We ran PBEsol on SiAs in #58 (at 8 GPa) and found that its average volume per atom is 18 Å3/atom. We ran r²SCAN on ordered Cd0.25Zn0.75Te in #115 and found that its average volume per atom is 30 Å3/atom. When ordered Hg0.5Mg0.5Se in #59 is calculated with r2SCAN+rVV10, the average volume per atom is 27 Å3/atom. When A15 Nb3Sb (-1% uniaxial strain along [001]) is calculated with PET-OMat-S (machine-learned potential), the average volume per atom is 19 Å3/atom. Measurements on unstrained Nb3Sb (Pm-3n) find a volume of 18.19 Å³/atom (diffraction). When Li2AuSb in F-43m is calculated with PBEsol, the average volume per atom is 17 Å3/atom. Experiment gives it a volume of 16.71 Å³/atom (diffraction). When W4CoRhAl6 in #164 is calculated with PET-OMat-S (machine-learned potential), the average volume per atom is 14 Å3/atom. When Zn3STe2 in #21 (-0.75% biaxial strain in the (001) plane) is calculated with HSE06, the average volume per atom is 23 Å3/atom. We ran SevenNet-0 (machine-learned potential) on Au2InBi2 in #11 (+0.8% biaxial strain in the (100) plane) (remark: doubtful: it relaxed to a cell whose proportions differ from the given one's by over 8%) and found that its average volume per atom is 27 Å3/atom. When Sr2SnO4 in #138 (+2.4% biaxial strain in the (001) plane) is calculated with PET-OMAD-S (machine-learned potential), the average volume per atom is 15 Å3/atom. We ran r²SCAN on TaSiC2 in #25 and found that its average volume per atom is 12 Å3/atom. We ran HSE06 on Nb6MnMg in #200 (-2.4% uniaxial strain along [111]) and found that its average volume per atom is 17 Å3/atom. When Heusler TiRu2Ga in Fm-3m is calculated with LDA, the average volume per atom is 13 Å3/atom.